Computed values

With SevenNet-0 (machine-learned potential), we obtain for Au2CuSn [R3m] (-1.5% isotropic strain within the (10-10) plane) (remark: without LO-TO splitting) a highest phonon wavenumber at q = 0 (without LO–TO splitting) of 172 cm⁻¹. Calculations on zincblende HgS with SOGGA11 yield a volume per atom of 29 Å3/atom. Experimentally, it has a volume of 25.05 Å³/atom (diffraction). With r2SCAN meta-GGA, we obtain for V5Mo3 [Cmmm] a DOS within ~0.2 eV of EF of 1.055 states/eV per atom. Calculations on NaAlGe [F-43m] with r2SCAN meta-GGA yield an enthalpy of formation of -0.1 eV per atom. With r2SCAN meta-GGA, we obtain for Cd4Zn4S7Se [P3m1] a lowest Γ-point phonon frequency excluding acoustic modes (imaginary reported as negative) of 20.49 cm⁻¹. Calculations on Na2GeTeO6 [R-3] with CAM-B3LYP+SOC yield a theoretical bandgap of 5.7 eV. With v2-sregTM, we obtain for Gd3RbNa2S6 [C2/m] a total magnetic moment per atom of 1.8 μ_B/atom. Calculations on cubic Ca3PCl3 with DFT (PBEsol) yield a G_Hill of 28.85 GPa, a polycrystalline Young's modulus (Hill) of 70.96 GPa, an elastic modulus C11 of 104.1 GPa, an elastic modulus C12 of 13.58 GPa and an elastic modulus C44 of 21.18 GPa. With SevenNet-0 (machine-learned potential), we obtain for TaCu3Al2 [P4/mmm] (remark: doubtful: it relaxed to a cell whose proportions differ from the given one's by over 8%) an enthalpy of formation of -0.1 eV per atom. With r2SCAN+D3(BJ)-ATM, we obtain for K2WO2F4 [C2/m] an enthalpy of formation of -2.8 eV per atom. Calculations on YZr2N3 [P-3m1] with DFT (PBEsol) (remark: without LO-TO splitting) yield a highest phonon wavenumber at q = 0 (without LO–TO splitting) of 499 cm⁻¹. Calculations on HfTiMoPt [P4mm] with DFT-LDA (remark: doubtful: it includes the strain energy of another functional's geometry) yield an enthalpy of formation of -0.6 eV per atom.